First-principles data

- C40 TaSi$_{2}$ (No. 181), uniaxial strain ∥ [1$\bar{1}$00]: -3%: DFT-PBEsol cell volume per atom 14.0 Å3/atom; vs experiment: unstrained TaSi2 (P6422): volume 14.47 Å³/atom (diffraction)
- Ta (No. 229), uniaxial strain ∥ [110]: +1.6%: EAM (force field) cell volume per atom 18.1 Å3/atom; vs experiment: unstrained Ta (Im-3m): volume 18.06 Å³/atom (diffraction)
- romarchite (SnO), under biaxial strain of -1.2% in the (001) plane: optB88-vdW energy relative to the unstrained structure 2.625 meV/atom, mean in-plane stress σ$_{∥}$ (positive = tensile) -1.842 GPa
- BiNbO$_{4}$ (No. 65): DFT-r2SCAN calculated smallest direct gap 1.570 eV; vs experiment: BiNbO4 (P-1): optical gap 3.36 eV (at an unstated temperature, by diffuse reflectance, on a polycrystal)
- MgSnN$_{2}$ (No. 160): MACE-MPA-0 (machine-learned potential) cell volume per atom 14.6 Å3/atom
- t-ZrO$_{2}$, (110)-plane biaxial strain: +2%, cell clamped out of plane: GW (G0W0 from PBE) calculated smallest direct gap 5.512 eV; vs experiment: ZrO2 (tetragonal, P42/nmc): smallest direct gap 5.87 eV (film, nanostructure, 5 nm layers in Al2O3 nanolaminate, Al2O3 absorption subtracted, optical transmission and reflection)
- CdAl$_{4}$O$_{7}$ (No. 15), uniaxial strain ∥ [100]: -1.2%: DFT-r2SCAN (remark: doubtful) hole conductivity effective mass (directional harmonic mean) 1.694 m₀
- CsCl-type CsI: GW (G0W0 from PBE) calculated smallest direct gap 5.795 eV; vs experiment: band gap 6.0 eV (approximate, undoped)
- GaB2AsSb2 (Imm2): DFT-PBE calculated smallest direct gap 1.194 eV
- PtPdNi$_{2}$Si$_{4}$ (No. 6), (010)-plane biaxial strain: +2.4%, cell clamped out of plane: DFT-PBE mean density of states in a window of roughly ±0.2 eV centred on E$_{F}$ 0.291 states/eV per atom
- La$_{2}$Rh$_{3}$Ni$_{2}$C$_{4}$ (No. 69): DFT-PBE lattice constant a 5.235 Å, lattice parameter b 10.37 Å, lattice parameter c 10.72 Å
- Tb$_{2}$FeC$_{4}$ (No. 72): DFT-PBE cell volume per atom 13.1 Å3/atom
- ZrSSe, nanosheet: DFT-PBEsol lowest optical-branch frequency at the BZ center (negative for an imaginary mode) 114.5 cm⁻¹
- PbSiGe$_{2}$ (No. 156), under biaxial strain of -2% in the (11$\bar{2}$0) plane: r2SCAN+D3(BJ) mean density of states in a window of roughly ±0.2 eV centred on E$_{F}$ 0.146 states/eV per atom
- Sc$_{3}$Al$_{2}$N$_{5}$ (No. 166): DFT-PBEsol cell volume per atom 10.0 Å3/atom
- In$_{2}$GaAsN$_{4}$ (No. 82): SevenNet-l3i5 (machine-learned potential) (remark: without LO-TO splitting) highest Γ-point phonon frequency 561 cm⁻¹